* Er3Cu4Ge4 (Immm, No. 71): r²SCAN compression modulus 112 GPa
* Sc5HfN5 (C2/m, No. 12): r²SCAN theoretical density 5.71 g cm⁻³, energy above the convex hull of competing phases 28 meV atom⁻¹, atomization energy per atom 6.56 eV per atom, N(E_F) 0.28 per eV per atom
* chernovite-(Y) (YAsO4): r²SCAN compression modulus 140 GPa; vs observed: bulk modulus = 142 GPa (zircon, powder, 300 K, high-pressure XRD)
* Ca2Ag3In5 (Cmc2_1, No. 36): r²SCAN volume per atom 23.7 Å3/atom
* ordered MgSn0.5Ge0.5N2 (Pc, No. 7), (110) surface plane: r²SCAN+rVV10 (remark: may be polar) γ_surf 2.11 J m⁻²
* LaPdO3 (Pnma): r²SCAN volume per atom 13.0 Å3/atom; vs observed: volume = 12.86 Å³/atom (diffraction)
* orthorhombic perovskite CaZrO3: r²SCAN+U volume per atom 12.9 Å3/atom; vs observed: volume = 12.87 Å³/atom (diffraction)
* Tl2CdBr2Cl2 (I4/mmm, No. 139): r²SCAN+rVV10 formation energy -1.15 eV per atom
* Zn2NI (Pnma, No. 62): r²SCAN+rVV10 G 25 GPa, elastic modulus (E) 68 GPa
* Mg16Cd7SnTe8Se16 (Pm, No. 6): HSEsol formation energy -1.05 eV per atom
* Ti3Se (Cmcm, No. 63), interstitial O atom: r²SCAN binding energy of a single interstitial O atom 5.20 eV, ΔV_rel(O_i) 0.8 Å^3, change in total magnetization of the cell upon insertion of one O atom 0.00 μB
* Sc2S3 (Fddd, No. 70), P atom occupying a S lattice site: r²SCAN, against HSE06's band edges depth of the donor charge transition level from the CBM 1.14 eV, acceptor transition level relative to the valence band maximum 0.91 eV, deepest defect energy level (above the VBM or below the CBM, whichever is closer) 0.91 eV
* In2Se3 (P-3m1, No. 164): r²SCAN+rVV10 vacuum-level shift from one side of a freestanding layer to the other 0.00 eV
* Dy2Fe17C3 (R-3m, No. 166), (11-20) surface plane: BEEF-vdW, on RPBE's structures O adsorption energy (BEEF-vdW) -2.24 eV, C adsorption energy (BEEF-vdW) 1.08 eV, BEEF-vdW adsorption energy of C relative to that of O 3.32 eV
* Na12Cd7In (Cm): r²SCAN+rVV10 (remark: 68% if the elements aren't told apart) dominant facet family's share of the equilibrium crystal shape (ECS) area 35 %
* wurtzite-stannite Ag2HgSnSe4, (010) surface plane: r²SCAN+rVV10 γ_surf 0.25 J m⁻²